DFT results

- AtBa2O6Rb (R-3, rhombohedral): r2SCAN+D3(BJ)-ATM (remark: without LO-TO splitting) highest-frequency Γ mode without LO–TO splitting 654 cm-1
- Cu2O5Sc2Se2Sr3 (I4/mmm, tetragonal): DFT-HSE06 lattice parameter a 4.099 Å, unit-cell edge length c 26.80 Å, D_calc 5.294 g/cc, nearest-neighbor distance averaged over all atoms 2.304 Å
- L12 Pt3Ti: r2SCAN-L density of states within about 0.4 eV of the Fermi energy 0.755 states/eV per atom
- GaIn5Se6 (Cm, monoclinic): r2SCAN+D3(BJ) orientationally averaged effective hole mass (harmonic average) 0.576 m_0, highest zone-center phonon frequency of the computed cell 260.9 cm-1, excess enthalpy over a mechanical mixture of C2/m GaSe and C2/m InSe 5.122 meV per atom
- AuBiPt6 (Fm-3m, cubic): HISS atomic volume 16.3 Å³ per atom
- WPd2 (Immm), +2% biaxial strain in the (001) plane: AM05 density of states within about 0.2 eV of the Fermi energy 0.580 states/eV per atom, average electron speed at the Fermi level 5.022 10⁵ m/s, strain energy E_s 18.43 meV per atom, avg. in-plane stress (+ = tension) 9.988 GPa
- MoS4Zr (Pmmn, orthorhombic), +1.2% uniaxial strain parallel to [100]: SCAN density of states within about 0.4 eV of the Fermi energy 0.547 states/eV per atom
- HfP2Ti3 (I4mm, tetragonal): PBEsol+DMFT largest screened d-shell local moment in the paramagnetic phase 0.158 μB, largest instantaneous d-shell magnetic moment 1.633 μB, QP mass enhancement 1.188
- hexagonal zinc telluride (P6_3mc, hexagonal), +2% biaxial strain parallel to (11-20): DFT-HSE06 atomic volume 29.8 Å³ per atom [expt.: unstrained ZnTe (P63mc): volume 27.59 Å³/atom (diffraction)]
- Ag2PbSe4Zn (I-4, tetragonal): DFT-r2SCAN E_f -0.36 eV atom⁻¹
- IrMo2Nb (Ama2, orthorhombic): PET-OMAD-S (machine-learned potential) B_0 255 GPa
- Al4ScY (F-43m, cubic): r2SCAN+D3(BJ) density of states within about 0.2 eV of the Fermi energy 0.580 states/eV per atom
- As2CaCu2 (I4/mmm, tetragonal): DFT-HSE06 calculated E_g 0.00 eV
- Pb3SnSTe3 (R3m), +2% uniaxial strain along [0001], other dimensions held: DFT-HSE06 nearest-neighbor distance averaged over all atoms 3.085 Å, minimum distance from Te to its nearest neighbors 3.093 Å, longest Te–neighbour distance in the first coordination sphere 3.395 Å
- Au2Ni3AgIn2 (C222): DFT-r2SCAN density of states within about 0.4 eV of the Fermi energy 0.635 states/eV per atom, polycrystalline shear modulus in the Voigt-Reuss-Hill approximation 27.41 GPa, E_Hill 77.35 GPa, highest zone-center phonon frequency of the computed cell 200.8 cm-1, excess enthalpy over a mechanical mixture of I-4m2 AuAg2In and I-4m2 AuNi2In 49.30 meV per atom, ν_H 0.411
- CdGeI4 (P2/m): TPSS (remark: doubtful: it includes the strain energy of another functional's geometry) excess enthalpy over a mechanical mixture of R-3m GeI2 and R-3m CdI2 4.758 meV per atom